Calculated properties

AlN (F-43m, cubic) by DFT (PBEsol) (remark: doubtful) → hole mass (harmonic mean over directions) 0.654 m_e
C24H12 (P21/c), at 3 GPa by HSE06+D3(BJ) → theoretical smallest direct gap 2.976 eV [experiment: C24H12 (P21/c): optical gap = 2.8 eV (film, 100 nm, electron energy-loss spectroscopy)]
β-Ga2Se3 (Cc, monoclinic), [001] axis strained uniaxially by +2% by r2SCAN meta-GGA → volume 25.4 Å³/atom [experiment: unstrained Ga2Se3 (Cc): volume = 24.56 Å³/atom (diffraction)]
BiAu3Se4 (I-42m, tetragonal) by PET-OMat-S (machine-learned potential) → volume 28.7 Å³/atom